DFT results

hybrid DFT (HSE06) gives MgSnAsP in I212121 a calculated smallest direct gap of 1.72 eV and a calculated E_g (with SOC) of 1.66 eV.
vdW-DF-cx gives trigonal Bi4SiSe7 in P-3m1 a total magnetic moment per atom of 0.00 μ_B/atom.
DFT (r2SCAN) predicts that the (01-1) surface of Mn2Al13 in P-1 has a WF of 4.18 eV.
r2SCAN+rVV10 predicts that the (001) surface of CuInSnSe4 in I-4 has an E_surf of 0.60 J m-2.
DFT (r2SCAN) gives sulvanite NbCu3Se4 in P-43m a calculated electronic band gap of 1.54 eV. As measured, it has a band gap of 2.14 eV (powder, optical absorption).
DFT (r2SCAN) predicts that orthorhombic W3Sc2O12 in Pbcn has a formation enthalpy of -2.79 eV per atom. Measurements on it find a formation enthalpy of -4657 kJ/mol, or -2.839 eV/atom.
r2SCAN+rVV10 predicts that orthorhombic Bi4Ba3Li4 in Immm has a density of 6.40 g/cm3, an energy above the lowest-energy combination of other phases of -8 meV per atom, a cohesion energy of 3.08 eV per atom and a D(E_F) of 0.14 per eV per atom.
r2SCAN+rVV10 predicts that rhombohedral Cu7Ni3 in R-3m has a formation enthalpy of 0.01 eV per atom.